Compound; Symmetry; System; Method; Remark; Result; experiment
Li3PO4; Cmcm; no spin; r²SCAN+rVV10; -; formation enthalpy -2.61 eV per atom; Li3PO4 (phase not stated): formation enthalpy -2095.8 kJ/mol (298.15 K)
HScSe; P-6m2; -; TASK; -; computed E_g^dir − E_g (TASK) 0.00 eV; -
As8Cd3MgSi4; P1; (010) surface; DFT-r2SCAN; -; γ_surf 0.54 J m-2; -
N4Si3; R3c; -; DFT-r2SCAN; -; computed minimum direct band gap 5.11 eV; N4Si3 (γ, spinel, Fd-3m): band gap 5.05 eV
NaPrS3Sn; P3m1; (0001) surface; r²SCAN+rVV10; may be polar; γ_surf 0.39 J m-2; -
As3SbSn2; Imm2; start: r²SCAN; G0W0@r²SCAN; -; "G0W0 electron lifetime at 2 eV 11.8 fs; electron IMFP at 2 eV (G0W0) 10.9 nm; inelastic lifetime τ of 2 eV holes in the G0W0 approximation 10.4 fs; G0W0 hole inelastic mean free path at 2 eV 7.7 nm; electron IMFP at 5 eV (G0W0) 2.2 nm"; -
Co; Fm-3m; -; r²SCAN, at 300 K with vibrations; -; equilibrium volume at 300 K (r2SCAN + phonons) 10.94 Å³ per atom; volume 11.13 Å³/atom (diffraction)
Bi6O12Te; P-1; -; phonons at Γ and the response to a field (r²SCAN); -; "zero-frequency dielectric constant ε(0) given to AMSET 25.3; effective polar optical phonon energy ħω_po 43 meV"; -
ZnBeTe2; Pna21; (010) surface; r²SCAN+rVV10; -; γ_surf 0.45 J m-2; -
As3Ga3Si; R3; -; DFT-r2SCAN; -; formation enthalpy -0.35 eV per atom; -
MgTe2; Pnnm; -; r²SCANh; -; formation enthalpy -0.71 eV per atom; -
AuCu2TaTe4; P-42m; temperature: 300; derived from AMSET without the carriers' screening of phonons (r²SCAN's bands fitted to HSE06's, with spin-orbit coupling), and from the phonons' Boltzmann equation (r²SCAN+rVV10); -; maximum n-type thermoelectric figure of merit at 900 K (κ_L scaled from 300 K) 1.31; -